First-principles data

* spinel CdCr2S4 [Fd-3m, cubic]: mBJ highest spin magnetic moment among all atomic sites 2.843 Bohr magnetons; vs experiment: ordered moment = 3 μB (normal cubic spinel, single crystal, for Cr, 2 K, SQUID magnetometry)
* (100) tetragonal Cd4MnS4Se surface [I-4, tetragonal], film 9.2 angstroms in thickness: r2SCAN meta-GGA highest spin magnetic moment among all atomic sites 4.282 Bohr magnetons
* trigonal CaFeTeO6 [P312, trigonal]: r2SCAN meta-GGA highest spin magnetic moment among all atomic sites 3.402 Bohr magnetons
* tetragonal Li2TlI3 [P-4m2, tetragonal], Cd on the Tl site, 1 out of 4: r2SCAN meta-GGA (remark: doubtful) highest spin magnetic moment among all atomic sites 0.591 Bohr magnetons
* rhombohedral RbMg4Sb3 [R-3m, rhombohedral], neutral Sb vacancy (8-fold site), simulation box of 32 atoms: HSEsol highest spin magnetic moment among all atomic sites 0.021 Bohr magnetons
* CsCoF3 [P63/mmc]: r2SCAN+rVV10 highest spin magnetic moment among all atomic sites 2.667 Bohr magnetons
* monoclinic V2CdBr6 [C2/m, monoclinic], 2D slab, number of layers: 2: HSE12 (remark: not the ground state) highest spin magnetic moment among all atomic sites 2.742 Bohr magnetons
* tetragonal CaZrFe4Si4 [P4/mmm, tetragonal]: HSE12s (remark: doubtful) highest spin magnetic moment among all atomic sites 2.844 Bohr magnetons
* rhombohedral K4MnBr6 [R-3c, rhombohedral]: r2SCAN+rVV10 highest spin magnetic moment among all atomic sites 4.616 Bohr magnetons
* beta-Sr2SiO4 [P21/c], Hf substituting for Sr (8-fold site), 1 in 8: r2SCAN+D3(BJ) (remark: doubtful: differences from other cells or methods may come from unequal k-meshes, smearings or other settings) highest spin magnetic moment among all atomic sites 0.704 Bohr magnetons
* KDP-type H6AsNO4, W on the As site, 1 out of 4: HSE06 hybrid DFT (remark: doubtful: the cell's symmetry or starting geometry may have kept it from a lower structure) highest spin magnetic moment among all atomic sites 0.158 Bohr magnetons
* (10-10) trigonal KCrS2 surface [P-3m1, trigonal], film 12.4 angstroms in thickness: SCAN+rVV10 highest spin magnetic moment among all atomic sites 3.021 Bohr magnetons
* triclinic Sb2VO5 [P-1, triclinic]: OFR2 highest spin magnetic moment among all atomic sites 0.936 Bohr magnetons
* (110) CsCl-type UAs surface, film 14.6 angstroms in thickness: DFT (PBEsol) (remark: doubtful: the result may have an error that comes from the set-up or the analysis) highest spin magnetic moment among all atomic sites 2.250 Bohr magnetons
* triclinic Gd2Ge2O7 [P1, triclinic]: r2SCAN meta-GGA highest spin magnetic moment among all atomic sites 6.757 Bohr magnetons
* rhombohedral SmTlS2 [R-3m, rhombohedral]: HSE12 highest spin magnetic moment among all atomic sites 5.325 Bohr magnetons
* (11-20) hexagonal Co3PdNi2 surface [P-6m2, hexagonal], film 5.1 angstroms in thickness: HSE06 hybrid DFT (remark: doubtful: the run may have ended in a false, metastable or unconverged electronic or spin state) highest spin magnetic moment among all atomic sites 2.308 Bohr magnetons
* triclinic Co2B2O5 [P-1, triclinic], Cr on the Co site (site 2 of 2), 1 out of 8: r2SCAN meta-GGA (remark: doubtful: two programs disagree under PBEsol) highest spin magnetic moment among all atomic sites 2.623 Bohr magnetons
* CoGeO3 [C2/c]: r2SCAN meta-GGA (remark: doubtful: the cell isn't fully relaxed) highest spin magnetic moment among all atomic sites 2.654 Bohr magnetons; vs experiment: ordered moment = 4.39 μB (single crystal, for Co, 3 K, single-crystal neutron diffraction)
* Mg2VI6 [C2/m]: r2SCAN+SOC highest spin magnetic moment among all atomic sites 2.665 Bohr magnetons, maximum magnitude of the site-projected orbital moment 0.014 Bohr magnetons
* Cs2FeH4 [I4/mmm]: DFT-LDA highest spin magnetic moment among all atomic sites 1.993 Bohr magnetons
* Tl2MnCl2Br4 [I4/mmm]: r2SCAN+rVV10 highest spin magnetic moment among all atomic sites 3.097 Bohr magnetons
* (100) tetragonal Li2EuGeS4 surface [I-42m, tetragonal], film 16.2 angstroms in thickness: DFT (PBEsol) highest spin magnetic moment among all atomic sites 6.833 Bohr magnetons
* orthorhombic Ga4AlAsSb4 [Imm2, orthorhombic], neutral Al on the Sb site (site 1 of 4), simulation box of 30 atoms: DFT-LDA highest spin magnetic moment among all atomic sites 0.000 Bohr magnetons
* wadsleyite (Mg2SiO4) [Imma, orthorhombic], Cr on the Si site, 1 out of 4: HSE06 hybrid DFT (remark: doubtful: two programs disagree under PBEsol) highest spin magnetic moment among all atomic sites 1.874 Bohr magnetons
* (110) orthorhombic Rb2Ni3S4 surface [Fmmm, orthorhombic], film 7.5 angstroms in thickness: HISS highest spin magnetic moment among all atomic sites 0.817 Bohr magnetons
* monoclinic CaCr2O6 [C2/m, monoclinic]: r2SCAN+SOC highest spin magnetic moment among all atomic sites 1.079 Bohr magnetons, maximum magnitude of the site-projected orbital moment 0.014 Bohr magnetons
* monoclinic Tl2ReCl2Br4 [C2/m, monoclinic]: HLE16 (remark: not the ground state) highest spin magnetic moment among all atomic sites 2.539 Bohr magnetons
* LiUN2 [I41/amd]: HISS highest spin magnetic moment among all atomic sites 0.895 Bohr magnetons
* Nb3Pd, (010) film, about 9 Å thick ({110} on the underlying cubic axes), with V for the outermost Nb: DFT (PBEsol) (remark: doubtful) highest spin magnetic moment among all atomic sites 0.705 Bohr magnetons
* Rb2CdPb [Cmcm], In substituting for Pb, 1 in 8: r2SCAN meta-GGA (remark: doubtful: the result may have an error that comes from the set-up or the analysis) highest spin magnetic moment among all atomic sites 0.135 Bohr magnetons
* SmSF [P4/nmm]: HSE06 hybrid DFT highest spin magnetic moment among all atomic sites 4.961 Bohr magnetons